Calculated properties

MACE-MPA-0 (machine-learned potential) gives ZnSc$_2$O$_4$ spinel a Voigt–Reuss–Hill shear modulus of 70.01 GPa, a Hill-averaged Young's modulus of 183.0 GPa, an elastic tensor component C$_{11}$ of 224.4 GPa, an elastic tensor component C$_{12}$ of 124.5 GPa, an elastic tensor component C$_{44}$ of 87.82 GPa and a ν$_H$ of 0.307.

DFT (PBEsol) gives AlBNP (P3m1) (remark: without LO-TO splitting) a top zone-centre optical mode of 853 cm⁻¹.

DFT (PBE) gives LaYNb$_2$O$_8$ (C2) (sheared by +2.25% between the [100] and [010] axes) (remark: doubtful) a hole eff. mass (directional harmonic avg.) of 1.771 m₀.

DFT (r2SCAN) predicts that CuCNTe (R3m) has a hole eff. mass (directional harmonic avg.) of 0.334 m₀.

MACE-MPA-0 (machine-learned potential) predicts that Mo3WSi8 (Immm) has a formation energy from the elements of -0.47 eV atom⁻¹.

DFT-LDA gives BST 50/50 (BaSrTi$_2$O$_6$) (I4mm) (sheared by +1.5% between the [001] and [100] axes) a calculated lowest direct bandgap of 1.790 eV. Experimentally, BaSrTi2O6 (alloy, Pm-3m) has a smallest direct gap of 3.96 eV (film, optical transmittance).

PET-MAD-S 1.6 (machine-learned potential) predicts that GaGe$_{11}$ (Cm) (remark: doubtful: it relaxed to a cell whose proportions differ from the given one's by over 8%) has a Voigt–Reuss–Hill shear modulus of 27.94 GPa, a Hill-averaged Young's modulus of 72.55 GPa, a ν$_H$ of 0.298, an isotropic aggregate V$_P$ of 3.902 km s⁻¹, a shear sound speed (polycrystalline) of 2.092 km s⁻¹ and a θ$_D$ from elastic constants of 261.4 K.

DFT (PBE) predicts that trigonal tellurium (P3$_1$21) (biaxially strained by +1% in the (0001) plane) has a strain perpendicular to the (0001) plane of -0.659 %.